Computed values

Calculations on TiBa₃O₅ in #130 with r2SCAN yield a volume of 17.9 Å³/atom. Calculations on GaF₃ (gallium fluoride) in #167 with r2SCAN yield a volume of 11.5 Å³/atom. In experiments on it, the volume is 11.77 Å³/atom (293 K, diffraction). Calculations on CrZrAs₂ in #186 with r2SCAN yield a volume of 18.6 Å³/atom. With r2SCAN+rVV10, we obtain for SnSc₂Te₄ in #12 a volume of 31.3 Å³/atom. Calculations on SiS2 in Fdd2 with HSE06+D3 yield a volume of 22.6 Å³/atom. As measured, SiS2 (I-42d) has a volume of 21.34 Å³/atom (diffraction). With HSEsol, we obtain for CdRh2O4 in Fd-3m a volume of 11.7 Å³/atom. With r2SCAN, we obtain for V₃C in #71 a volume of 11.4 Å³/atom. With r2SCAN+rVV10, we obtain for Au₃NiLa₃ in #146 (treated as non-magnetic) a volume of 24.3 Å³/atom. Calculations on monoclinic YLiO₂ in #14 with r2SCAN0 yield a volume of 12.8 Å³/atom. In experiments on it, the volume is 12.87 Å³/atom (diffraction). Calculations on Pd₅Sr in #191 with vdW-DF-cx yield a volume of 18.2 Å³/atom. Experiment gives it a volume of 18.37 Å³/atom (diffraction). With r2SCAN+U, we obtain for MgScTi(PO4)3 in R3c a volume of 12.4 Å³/atom. With r2SCAN, we obtain for CaBeO2 in I-42d a volume of 10.1 Å³/atom. Calculations on Heusler InTiNi₂ with r2SCAN yield a volume of 13.9 Å³/atom. Calculations on CaMg3GeN4 in Cm with r2SCAN yield a volume of 12.8 Å³/atom. Calculations on Fe₄NdSb₁₂ in #204 with r2SCAN yield a volume of 22.7 Å³/atom. Calculations on PdTe2 in P-3m1 with r2SCAN yield a volume of 25.1 Å³/atom. In experiments on PdTe2 (P-3m1), the volume is 23.90 Å³/atom (113 K, diffraction). With r2SCAN, we obtain for NaTa3O8 in Ibam a volume of 11.0 Å³/atom. In experiments on NaTa3O8 (Ibam), the volume is 11.05 Å³/atom (diffraction). Calculations on Lu₂S₃ (lutetium sulfide) in #167 with PBE0 yield a volume of 23.9 Å³/atom. With r2SCAN, we obtain for ThRe2SiC in Cmcm a volume of 16.2 Å³/atom. With r2SCAN, we obtain for In₂PuSb in #123 a volume of 25.6 Å³/atom. Calculations on CuNi₆Ti in #123 with r2SCAN yield a volume of 11.1 Å³/atom. With r2SCAN+rVV10, we obtain for SnIn₂MgAs₄ in #121 a volume of 27.7 Å³/atom. With r2SCAN, we obtain for SnGaCa₂ in #38 a volume of 28.2 Å³/atom. Calculations on PaN (protactinium nitride) in #225 with r2SCAN yield a volume of 15.1 Å³/atom. Calculations on BaMg2Sb2 in P-3m1 with HSE06 yield a volume of 32.4 Å³/atom. When BaMg2Sb2 (P-3m1) is measured, the volume is 31.92 Å³/atom (diffraction). Calculations on BiLi₅S₄ in #71 with r2SCAN+D4 yield a volume of 18.9 Å³/atom. Calculations on B2 CoFe in #221 with r2SCAN yield a volume of 11.4 Å³/atom. In the lab, it shows a volume of 11.66 Å³/atom (diffraction). With r2SCAN, we obtain for weberite-type U₂Ba₂O₇ a volume of 17.3 Å³/atom. With HSE06, we obtain for AlGa₂AsTe₃ in #8 a volume of 28.9 Å³/atom. With r2SCAN, we obtain for V₃Si₂O₈ in #64 a volume of 10.0 Å³/atom. With r2SCAN, we obtain for Ni₁₅Fe₂Y₂ in #166 a volume of 12.4 Å³/atom. With r2SCAN, we obtain for ordered Ba₁.₅Sr₀.₅MgSi₂O₇ in #8 a volume of 14.9 Å³/atom.